When alpha-MoB is calculated with PBEsol, the enthalpy of formation is -0.57 eV per atom. In experiments on it, the formation enthalpy is -104 kJ/mol, or -0.538 eV per atom (at 298 K). When SnGeCSiO8 (Imm2) is calculated with PBEsol, the enthalpy of formation is -1.60 eV per atom. When GaB3N2P2 (Cm) is calculated with PBE+D3(BJ) (remark: doubtful: it includes the strain energy of another functional's geometry), the enthalpy of formation is -0.20 eV per atom. When PtNi3Ge2Si2 (Amm2) is calculated with PBE, the enthalpy of formation is -0.33 eV per atom.